Calculated properties

Within r²SCAN, Ba2CuFe2O5 in Immm is found to have a maximum spin magnetic moment on a single atom of 3.610 μ_B. RbNaFeO2 in C2/c was studied in PBE+U, where its lattice parameter along the a axis equals 6.601 Å, its unit-cell parameter b equals 10.46 Å, its cell parameter along the c axis equals 5.839 Å and its ∠(a, c) of the conventional cell equals 123.7 deg. Within HSE06@PBE, WMoTe4 in C2/m is found to have a calculated direct gap Eg,dir of 1.417 eV. LuPtSn2 in P4/mmm was studied in PET-OMat-S (machine-learned potential), where its shear modulus (VRH average) equals 29.31 GPa, its Hill Young's modulus EH equals 79.91 GPa, its elastic modulus C11 equals 131.4 GPa, its elastic modulus C12 equals 104.0 GPa, its elastic modulus C13 equals 71.71 GPa and its elastic modulus C33 equals 125.5 GPa. Within optB88-vdW, Ga2NP in R3m is found to have an electronic density of states near the Fermi level (within about 0.2 eV) of 0.080 states/eV per atom. Al4TeSe2S in P3m1 (+1.5% shear strain between [1-100] and [0001]) was studied in HSEsol, where its calculated E_gap equals 1.2 eV. Within LDA, InBP2 in R3m (-2% biaxial strain in the (0001) plane) is found to have an electronic density of states near the Fermi level (within about 0.2 eV) of 0.192 states/eV per atom, a mean carrier speed at the Fermi energy of 4.573 10⁵ m/s, an E_strained − E_unstrained of 6.062 meV/atom and a mean in-plane stress σ∥ (positive = tensile) of -2.500 GPa. Within r²SCAN, defect chalcopyrite CdAl2S4 in I-4 (-1.2% biaxial strain in the (110) plane) is found to have a calculated direct gap Eg,dir of 3.463 eV. In experiments on unstrained CdAl2S4 (I-4), the band gap is 3.82 eV (single crystal, 295 K, transmittance and reflectance). Within r²SCAN, CoNi2Si6 in Immm is found to have an electronic density of states near the Fermi level (within about 0.2 eV) of 0.121 states/eV per atom. Within revPBE+D3(BJ), wurtzite InSb (-0.5% biaxial strain in the (11-20) plane) is found to have an E_strained − E_unstrained of 0.415 meV/atom and a mean in-plane stress σ∥ (positive = tensile) of -0.392 GPa. Within r²SCAN, Ca2Ag3VO6 in Fddd is found to have a magnetization M of 0.0 μ_B/atom. A two-dimensional crystal of GeS (-0.75% biaxial strain in its plane) was studied in PBE+D3(BJ), where its calculated direct gap Eg,dir equals 1.753 eV.